Ga2Cd2S5 in P-3m1, #164 | r2SCAN+D3(BJ) (remark: doubtful) | hole mass (harmonic mean over directions): 0.828 m_e
CsCl-type RuSi in Pm-3m | MS2 | calculated band gap: 0.00 eV [expt.: RuSi (P213): band gap = 0.26 eV (electrical transport)]
BiFe4As in Imma, #74 | PET-OMat-S (machine-learned potential) | shear modulus (Hill average): 16.72 GPa | Young's modulus (Hill average): 45.09 GPa | Poisson's ratio (Hill average): 0.348 | longitudinal speed of sound in a polycrystal: 2.858 km/s | transverse speed of sound in a polycrystal: 1.379 km/s | elastic Debye temperature: 183.3 K
Au3Rb2CsP2 in R-3m, #166 | evGW0@r2SCAN | calculated band gap: 1.96 eV
Al4ScY in F-43m, #216 | HSE (remark: without LO-TO splitting) | top optical phonon: 425 cm⁻¹
AlMnSi in I4mm, #107 | DFT-LDA (remark: doubtful) | mean electron mass: 1.11 electron masses
Ni3PdGe2 in P4mm, #99 | PET-OMat-S (machine-learned potential) | elastic constant C44: 20.32 GPa | Poisson's ratio (Hill average): 0.407 | longitudinal speed of sound in a polycrystal: 4.785 km/s | transverse speed of sound in a polycrystal: 1.898 km/s | elastic Debye temperature: 271.0 K
GaAl2Zn3Ir6 in Immm, #71, shear strain of +2.4% between the [001] and [010] directions | r2SCAN+SOC | density of states within about 0.4 eV of the Fermi level: 0.310 states/eV per atom
RbNaMgO2 in C2/c, at 10 GPa | HSE | calculated smallest direct gap: 5.071 eV
Pd4Ge in Cmmm, #65 | GGA-PBEsol | density of states within about 0.2 eV of the Fermi level: 0.449 states/eV per atom | shear modulus (Hill average): 54.59 GPa | Young's modulus (Hill average): 148.5 GPa | Poisson's ratio (Hill average): 0.360 | longitudinal speed of sound in a polycrystal: 4.827 km/s | transverse speed of sound in a polycrystal: 2.259 km/s
Zn2YCaGe2 in P-3m1, #164 | PET-OMat-S (machine-learned potential) | lowest optical phonon at the zone centre (negative if imaginary): 57.49 cm⁻¹
CdZn2In2O6 in R3m, at 2.5 GPa | HSE (remark: without LO-TO splitting) | top optical phonon: 690 cm⁻¹
CdIn2SiO6 in R-3 | B1WC | calculated smallest direct gap: 2.754 eV
Y4SeO3F4 in I4mm | SevenNet-0 (machine-learned potential) | energy of formation: -3.31 eV per atom
InHg2CuSe4 in I-4, #82, -0.5% (001) biaxial strain | r²SCAN | strain normal to the (001) plane: 0.704 %
ZrTiNi2Cu2In2 in P-4m2 | DFT-LDA | density of states within about 0.2 eV of the Fermi level: 0.496 states/eV per atom
rhombohedral Bi2Te3, at 6 gigapascals | rVV10 | calculated band gap: 0.21 eV [expt.: Bi2Te3 (rhombohedral tetradymite, R-3m) at ambient pressure: band gap = 0.13 eV (earlier experiments)]
MoIr in P4/mmm | MS-B86bl | volume: 14.6 Å³ per atom [expt.: MoIr (Pmma): volume = 14.64 Å³/atom (diffraction)]
Sn2CN4 in Aea2, #41 | GGA-PBEsol | energy of formation: 0.28 eV per atom
RhKTe2 in R-3m, #166 | HSE | calculated smallest direct gap: 1.341 eV
Bi3PdZr2 in P-4m2, #115, same cell size and shape as Zr2PdSb3 | r²SCAN | density of states within about 0.2 eV of the Fermi level: 0.521 states/eV per atom
ReCaF6 in R-3, #148 | r²SCAN | calculated band gap: 2.65 eV
Ta2CdO6 in Imm2, #44, same cell size and shape as ZnTa2O6 | HSE | calculated band gap: 4.41 eV
Zn4Y3LaCa4 in Cm, #8 | r²SCAN | density of states within about 0.4 eV of the Fermi level: 0.878 states/eV per atom | highest zone-centre vibration of the computed cell: 193.0 cm⁻¹ | energy of mixing from CaLaZn and CaYZn in the I4mm structure: 8.691 meV/atom
CoLuPO in P4/nmm, #129, +1.5% (001) biaxial strain | r2SCAN+SOC | density of states within about 0.2 eV of the Fermi level: 0.212 states/eV per atom | largest spin moment on one atom: 0.573 μB | largest orbital moment on one atom, in size: 0.011 μB
ZrTe2S6 in C2/m, #12, -1% (001) biaxial strain | r2SCAN+D3(BJ) | energy relative to the unstrained cell: 1.150 meV/atom | mean in-plane stress, positive in tension: -0.763 GPa
InBaSb in P3m1, #156 | r²SCAN (remark: doubtful) | mean electron mass: 0.32 electron masses
ScSi2NbO8 in I-4m2 | GGA-PBEsol | elastic Debye temperature: 756.0 K
Sc2BiLaO6 in R3, #146, same cell size and shape as LaBiAl2O6 | GGA-PBEsol (remark: without LO-TO splitting) | top optical phonon: 886 cm⁻¹
Pd3Ta in Pmmn, #59 | rMS-RPBEl | density of states within about 0.2 eV of the Fermi level: 0.524 states/eV per atom
CSi13 in R3m, #160 | r²SCAN | calculated band gap: 0.00 eV
Heusler AlNi2Mn | HSE (remark: without LO-TO splitting) | top optical phonon: 303 cm⁻¹